Q: What does DFT-HSE06 give for zinc-blende InSb (F-43m) (+1% biaxial strain in the (111) plane) (remark: doubtful: the gap is so narrow that the bands may be crossed or inverted)?
A: The computed direct band gap is 0.057 eV.
In the lab, unstrained InSb (zinc blende, F-43m) shows a band gap of 0.17 eV (300 K, FTIR transmittance).

Task: estimate the DFT (LDA) result for MgHgSe2 (#160) ((0001) biaxial strain, ε = -0.8%) (remark: doubtful: the gap is so narrow that the bands may be crossed or inverted).
Answer: computed direct band gap 0.062 eV

Q: What does DFT-PBEsol give for InAlPSb (#115) (-2% [100] uniaxial strain) (remark: doubtful: the gap is so narrow that the bands may be crossed or inverted)?
A: The computed direct band gap is 0.021 eV.

Task: estimate the DFT-r2SCAN result for YNbO4 (#115) (external pressure of 10 GPa).
Answer: computed direct band gap 2.571 eV
In the lab, YNbO4 (monoclinic fergusonite, C2/c) at ambient pressure shows a band gap of 4.55 eV (powder, UV-vis diffuse reflectance).

Q: What does DFT-PBE give for HfZrO4 (P-4m2) (+1% uniaxial strain along [110])?
A: The computed direct band gap is 4.299 eV.

Task: estimate the HSE06@PBE result for Ag2ZnSnS4 (#121) ((110) biaxial strain, ε = -1.5%).
Answer: computed direct band gap 1.181 eV

Q: What does DFT-PBEsol give for Mg2Cd4ZnS7 (#166) ((0001) biaxial strain, ε = +2%)?
A: The computed direct band gap is 0.486 eV.

Q: What does HSEsol give for Y2ScIn3N6 (C2) (+1.6% uniaxial strain along [001])?
A: The computed direct band gap is 2.248 eV.

Q: What does PBE0@PBE give for GeSiO4 (Pc) (+3% biaxial strain in the (001) plane, other dimensions held)?
A: The computed direct band gap is 7.436 eV.

Task: estimate the GW (G0W0 from PBE) result for HfZrS2Se2 (#6) (+0.8% [010] uniaxial strain).
Answer: computed direct band gap 1.260 eV

Task: estimate the PBE+D3(BJ) result for Rb2FBr (#127) (external pressure of 2 GPa).
Answer: computed direct band gap 4.182 eV

Task: estimate the PBE0@PBE result for MgZnSe2 (P3m1) (+1.6% biaxial strain in the (0001) plane).
Answer: computed direct band gap 3.214 eV